Simulation summary

Within DFT-r2SCAN, ZrCu2F8 (I422) (remark: doubtful: two programs disagree under PBEsol) is found to have a computed band gap of 1.93 eV.

Within DFT-PBEsol, neutral Ag on the Au site (site 2 of 2) in SnAgAu6 (P-6m2) (24 atoms per supercell, pure elements as reference) is found to have an E_f of -0.09 eV.

NdO2 (0 1 0) (C2/m) (6.0 Å thick film) was studied in DFT-r2SCAN, where its largest local magnetic moment (spin contribution) equals 2.721 μB.

Within DFT-HSE06, BaGe2 (Pnma) is found to have a lattice parameter a of 9.179 Å, a unit cell dimension b of 6.842 Å and a c-axis lattice parameter of 11.68 Å.

Within DFT-HSE06, Pb3Sn5Ca4Eu2 (C2) is found to have a DOS near E_F (about ±0.4 eV) of 0.372 states/eV per atom, a spin polarization around the Fermi energy of 1.58 % and a largest local magnetic moment (spin contribution) of 7.005 μB.

HfScN2 (11-20) (R-3m) (4.8 Å thick film) was studied in r2SCAN+SOC (remark: doubtful: it includes the strain energy of another functional's geometry), where its surface energy equals 3.25 J m-2.

CaSrO4 (C2/m) was studied in DFT-PBEsol (remark: without LO-TO splitting), where its highest phonon wavenumber at q = 0 (without LO–TO splitting) equals 923 cm-1.

GaAl4P2As3 (I-4m2) was studied in DFT (LDA) (remark: doubtful), where its electron effective mass equals 0.33 mₑ.

Within WC, Rh2Mo (P21/m) is found to have a DOS near E_F (about ±0.4 eV) of 0.796 states/eV per atom.

V6CrGa (Pm-3) was studied in DFT-HSE06, where its DOS near E_F (about ±0.4 eV) equals 0.717 states/eV per atom.

Within rVV10, an atomically thin sheet of GeTe (R-3m) (3 layers thick) is found to have a cleavage energy of 0.38 J m-2.

Within HSE12s, the (010) surface of Li2ZrO3 (Cmmm) (9.5 Å film) is found to have a computed direct band gap of 6.142 eV. In experiments on bulk Li2ZrO3 (C2/c), the smallest direct gap is 5.5 eV (powder, UV-vis diffuse reflectance).